(0001) potassium phosphide surface (space group No. 194), 14.6 Å slab
functional: PBE0@PBE
calculated E_g^dir: 1.756 eV

tetragonal SiS2 (space group I-42d), (110) surface, 13.3 Å film
functional: PBE+D3(BJ)
calculated E_g^dir: 2.420 eV

(11-20) B2NP surface (space group No. 160), 5.8 Å slab
functional: HSE03
remark: doubtful: the cells may differ in a second way, such as a distortion that only some of them made, so their differences needn't come from the stated change
calculated E_g^dir: 1.821 eV

cubic cesium zirconium iodide
functional: PBE
calculated E_g^dir: 1.698 eV

(001) HfSnO4 surface (space group No. 14), 10.8 Å slab
functional: PBE0@PBE
calculated E_g^dir: 4.668 eV

ordered In0.5Ga0.5P (space group No. 156)
functional: PBEsol+D3
calculated E_g^dir: 0.594 eV
expt.: In0.5Ga0.5P (alloy, F-43m): band gap 1.9 eV (295 K)

orthorhombic thallium iodide, 2D form, thickness 1 layer
functional: LDA
calculated E_g^dir: 2.627 eV
expt.: bulk TlI (Cmcm): band gap 2.87 eV (single crystal, 2 K, polarised reflectance)

(11-20) CuPt-type In0.5Ga0.5As surface, 6.2 Å slab
functional: HSE06
calculated E_g^dir: 1.225 eV
expt.: In0.5Ga0.5As (alloy, F-43m): band gap 0.72 eV (polycrystal, 300 K, direct, n = 5e16 to 2.5e18 cm-3, photoconductivity)

ordered As2S1.5Se1.5 (space group No. 8), 2D form, 2 layers thick
functional: PBEsol+D3(BJ)
calculated E_g^dir: 0.844 eV

α-quartz SiO2 (space group P3221), (0001) surface, 5.5 Å film
functional: HSE06@PBE
calculated E_g^dir: 5.615 eV
expt.: bulk SiO2 (P42/mnm): optical gap 8.75 eV (single crystal, 290 K, optical absorption threshold)

rock-salt SrSe (space group Fm-3m), (110) surface, 11.0 Å film
functional: HSE06@PBE
calculated E_g^dir: 2.590 eV
expt.: bulk SrSe (NaCl type, Fm-3m): smallest direct gap 4.47 eV (single crystal, 2 K, direct gap at X point)

(110) LiGe2N3 surface (space group No. 36), 9.6 Å slab
functional: HSE06+D3(BJ)
calculated E_g^dir: 3.865 eV
expt.: bulk LiGe2N3 (Cmc21): band gap 4.16 eV

(0001) corundum-type gallium oxide surface, 6.8 Å slab
functional: PBEsol+D3(BJ)
calculated E_g^dir: 2.893 eV
expt.: bulk Ga2O3 (α (corundum), R-3c): smallest direct gap 5.3 eV

alumotantite (aluminum tantalate)
functional: PBEsol
calculated E_g^dir: 3.408 eV

(001) GeSiN2O surface (space group No. 4), 9.6 Å slab
functional: PBEsol
calculated E_g^dir: 2.932 eV

silicon carbide (space group No. 160)
functional: r2SCAN
calculated E_g^dir: 2.365 eV
expt.: SiC (cubic, F-43m): smallest direct gap 6.0 eV (300 K)

Pb2SSe (space group P3m1), (11-20) surface, 6.3 Å film
functional: HSE06
calculated E_g^dir: 1.029 eV
expt.: bulk PbS0.5Se0.5 (alloy, Fm-3m): band gap 0.33 eV (300 K)

Cs2TiCl3Br3 (space group R3m), (11-20) surface, 14.8 Å film
functional: PBEsol
calculated E_g^dir: 1.710 eV

(0001) α-quartz germanium dioxide surface (space group No. 154), 9.6 Å slab
functional: HSE06
calculated E_g^dir: 5.159 eV
expt.: bulk GeO2 (hexagonal, quartz type, P3121): band gap 6.6 eV

(001) K2MgH2F2 surface (space group No. 139), 19.9 Å slab
functional: HSE06@PBE
calculated E_g^dir: 4.663 eV

BiSb5Te9 (space group No. 8), 2D form, 2 layers thick
functional: HSEsol
calculated E_g^dir: 0.740 eV

Ga2Al3Sb5 (space group C2), (100) surface, 19.4 Å film
functional: HSE06@PBE
calculated E_g^dir: 0.976 eV

aluminum antimonide
functional: PBE
calculated E_g^dir: 1.528 eV
expt.: smallest direct gap 2.3 eV (zincblende, 295 K, critical point E0, electroreflectance)

(110) K6Cl5Br surface (space group No. 10), 3.9 Å slab
functional: HSE06
calculated E_g^dir: 4.877 eV